Calculations on BaCu2O2 (space group I41/amd, no. 141) with r2SCAN+rVV10 yield a shear modulus μ of 23 GPa and a Young's modulus E of 64 GPa.
Calculations on TlGaSe2 (thallium gallium diselenide) (space group I4/mcm, no. 140) with r2SCAN yield an atomic volume of 26.7 Å³/atom. As measured, it has a volume of 26.01 Å³/atom (diffraction).
With r2SCAN, we obtain for LaMg4Cu2 (space group P42/mnm, no. 136) a theoretical electronic band gap of 0.00 eV.
With r2SCAN, we obtain for Mn6GeSi (space group P4/mmm, no. 123) a formation energy per atom of -0.22 eV/atom.